Computed values

compound, symmetry, case, functional, remark, result, measured
M'-gadolinium orthotantalate, -, -, DFT-r2SCAN, -, lowest antisite pair formation energy 2.87 eV, -
CaLiSb, "F4̄3m, No. 216", -, DFT-HSE06, -, calculated minimum direct energy gap 1.97 eV; calculated E_g (with SOC) 1.03 eV, -
Y₃O₄, "Cmcm, No. 63", -, DFT-r2SCAN, -, crystallographic density D_x 5.67 g/cm^3; ΔE vs. competing phases 133 meV per atom; cohesion energy 6.94 eV/atom; total DOS at the Fermi energy 0.22 per eV per atom, -
TiNi₇Y₇LiF₄₀, "P1, No. 1", -, r2SCAN+U, -, modulus of rigidity (G) 35 GPa; tensile modulus 94 GPa, -
Ca7La4Ge6, C2/m, -, DFT-r2SCAN, the magnetic order is undecided, largest local moment 0.26 μ_B; magnetic polarization J 0.00 T; magnitude of the spin polarization at the Fermi level 0.00 %; E(lowest non-FM order) − E(FM) 0.0 meV per magnetic atom, -
Al₂MgSi₁₀O₂₄, "P1, No. 1", -, DFT-r2SCAN, -, electronic part of the relative permittivity at the r²SCAN level 1.94, -
HfWO4, P21/c, -, SCAN, -, formation energy per atom -2.87 eV/atom, -
(100) zinc monoxide surface, "Immm, No. 71", -, DFT-r2SCAN, -, E_vac − E_F 4.71 eV, "ZnO (P63mc): work function = 4.4 eV ((100) face, 100 K, photoemission)"
HgNbTa₃, "P4/nmm, No. 129", non-spin-polarized, DFT-r2SCAN, -, crystallographic density D_x 14.87 g/cm^3; cohesion energy 6.08 eV/atom; total DOS at the Fermi energy 0.757 per eV per atom, -
Fe₇ZnSi₄O₁₆, "Cm, No. 8", -, r2SCAN+U, -, modulus of rigidity (G) 48 GPa; tensile modulus 128 GPa, -
yttrium hafnate pyrochlore, -, -, r2SCAN+U, -, modulus of rigidity (G) 103 GPa; tensile modulus 260 GPa, -
ScBaSi₃, "P6/mmm, No. 191", -, r2SCAN+rVV10, -, crystallographic density D_x 3.75 g/cm^3; ΔE vs. competing phases 213 meV per atom; cohesion energy 4.60 eV/atom; total DOS at the Fermi energy 0.56 per eV per atom, -
PtCdMgO₄, "P4₁22, No. 91", -, DFT-r2SCAN, -, calculated band gap 2.14 eV, -
GeNb2S4, Pmma, -, r2SCAN+rVV10, -, formation energy per atom -1.04 eV/atom, -
Be₃ZnCdS₅, "P2₁, No. 4", substitutional phosphorus impurity at the sulfur site, "the study of a defect (r2SCAN+rVV10, against HSE06's band edges, with one trapped carrier's self-interaction removed)", -, "defect formation energy (DFE) with E_F at the center of the band gap, under defect-favoring growth conditions 0.77 eV", -
Ir₄ScLiSi₄, "P4/mmm, No. 123", -, DFT-PBEsol, -, K_0 173 GPa, -